Calculated properties

1. Co2Sn3Pb (Fmm2), at 8 GPa: LDA softest optical mode frequency at q = 0 (negative if unstable) 105.9 cm⁻¹
2. CuZr2Hf (P4/mmm, No. 123), -0.8% biaxial strain in the (001) plane: PET-OMat-S (machine-learned potential) softest optical mode frequency at q = 0 (negative if unstable) 95.81 cm⁻¹
3. Zn2ZrAg (Amm2, No. 38): PET-OMAD-S (machine-learned potential) G_VRH 45.14 GPa, Hill-averaged Young's modulus 118.2 GPa, ν (Hill average) 0.310, longitudinal wave velocity of the polycrystalline aggregate 4.440 km/s, shear sound speed (polycrystalline) 2.332 km/s, elastic-constant Debye temperature T_D 305.0 K
4. ordered ZnS0.25Se0.5Te0.25 (I-42m, No. 121), -2% uniaxial strain along [001]: r²SCAN mean strain normal to the load axis 0.751 %
5. Mo5Ti2Ta (I4/mmm, No. 139): EAM (force field) volume 16 A^3/atom
6. SiO2 (P21/c), -0.75% biaxial strain in the (100) plane: non-SCC DFTB (tight binding) volume 13 A^3/atom; vs experiment: unstrained SiO2 (P3221): volume 13.03 Å³/atom (diffraction)
7. ordered AlAs0.25P0.75 (Pmm2, No. 25): LDA m_e* 0.30 m_e
8. ordered Cs0.5K0.5SbO2 (C2, No. 5): r2SCAN+rVV10 hole effective mass (harmonic mean over directions) 3.322 m_e
9. Zn2BeTe3 (Imm2, No. 44): DSH calculated energy gap 3.0 eV
10. SnCa2Se3 (Immm, No. 71): HSE06 calculated energy gap 1.7 eV
11. wurtzite AlAs (P63mc), -2.4% uniaxial strain along [0001]: r²SCAN (remark: without LO-TO splitting) highest Γ-point phonon frequency 376 cm⁻¹; vs experiment: unstrained AlAs (zinc blende, F-43m): highest zone-centre phonon 363 cm⁻¹ (Raman)
12. ZnPt3 (I4/mmm, No. 139): r²SCAN softest optical mode frequency at q = 0 (negative if unstable) 79.09 cm⁻¹
13. AgNCO (Cmcm, No. 63), +1% biaxial strain in the (100) plane: LDA (remark: doubtful: it relaxed to a cell whose proportions differ from the given one's by over 8%) softest optical mode frequency at q = 0 (negative if unstable) 20.17 cm⁻¹
14. PbSrTe2 (R-3m, No. 166): r²SCAN calculated energy gap 2.0 eV
15. Cu5Ti (Cmmm, No. 65): MACE-MPA-0 (machine-learned potential) bulk elastic modulus 128 GPa
16. Nb2W2CN3 (Pmm2): r²SCAN volume 11 A^3/atom
17. IrLi3O4 (Cmmm, No. 65): OFR2 (remark: not the ground state) electronic DOS in a window of about ±0.2 eV centered on the Fermi energy 0.120 states/eV per atom, electron spin polarization in an energy window around E_F -57.67 %, largest atomic spin magnetic moment 1.016 μ_B
18. AlZnNi (P42/mmc, No. 131): SevenNet-0 (machine-learned potential) volume 15 A^3/atom
19. CuHg2GaTe4 (I-4): LDA (remark: doubtful: it includes the strain energy of another functional's geometry) formation energy per atom -0.2 eV atom⁻¹
20. NaRb2P (P63/mmc, No. 194), -1.5% biaxial strain in the (0001) plane: r²SCAN (remark: without LO-TO splitting) highest Γ-point phonon frequency 183 cm⁻¹
21. W2YLaN6 (Amm2, No. 38): r²SCAN static dielectric constant κ 20
22. ordered Ga0.5Al0.5Sb (I-42d, No. 122): LDA bulk elastic modulus 57 GPa
23. IrRu5Cr2 (I4/mmm, No. 139): GGA-PBEsol (remark: not the ground state; doubtful) electronic DOS in a window of about ±0.4 eV centered on the Fermi energy 1.109 states/eV per atom, G_VRH 183.9 GPa, Hill-averaged Young's modulus 465.7 GPa, highest phonon frequency at q = 0 for the cell used in the calculation 271.4 cm⁻¹, ν (Hill average) 0.266, longitudinal wave velocity of the polycrystalline aggregate 6.717 km/s
24. Sn2YZn (P4/mmm, No. 123): MACE-MPA-0 (machine-learned potential) volume 23 A^3/atom
25. monoclinic barium bismuthate (C2/m, No. 12), +1% biaxial strain in the (001) plane: HSE12s volume 16 A^3/atom; vs experiment: unstrained BaBiO3 (C2/m): volume 16.35 Å³/atom (diffraction)
26. PdBaTe (P-6m2, No. 187): PET-MAD-S 1.6 (machine-learned potential) softest optical mode frequency at q = 0 (negative if unstable) 58.34 cm⁻¹
27. CdHgZn2Te4 (P-4m2): HSE06 volume 32 A^3/atom
28. Zn2Mn6CN (Fm-3m, No. 225): mBEEF volume 13 A^3/atom
29. Au3Cs3P2 (R-3m, No. 166): GGA-PBEsol bulk elastic modulus 22 GPa
30. Ag2Cu3Ni (P-3m1, No. 164): r2SCAN+SOC electronic DOS in a window of about ±0.2 eV centered on the Fermi energy 0.451 states/eV per atom
31. CSi3 (R3m, No. 160): r²SCAN electronic DOS in a window of about ±0.2 eV centered on the Fermi energy 0.156 states/eV per atom, Fermi-surface average of v_F 6.692 10⁵ m/s
32. GaAgCdSe2S (P1, No. 1): r2SCAN+SOC (remark: doubtful: it includes the strain energy of another functional's geometry) formation energy per atom -0.6 eV atom⁻¹